First-principles data

Tl3AsS4 fangite was studied in RPBE (remark: it relaxed far from the starting structure), where its volume per atom equals 37.4 A^3/atom. In the lab, it shows a volume of 27.39 Å³/atom (diffraction). Within B3LYP, K3NaSn3Se8 (P4/nbm) is found to have a volume per atom of 34.2 A^3/atom. B11 TiAg (P4/nmm) was studied in r²SCAN, where its volume per atom equals 17.1 A^3/atom. In the lab, TiAg (P4/mmm) shows a volume of 17.17 Å³/atom (diffraction). Ag2Nb(S2)(P2S6) (Pnma) was studied in vdW-DF2, where its volume per atom equals 23.8 A^3/atom. When it is measured, the volume is 20.92 Å³/atom (diffraction).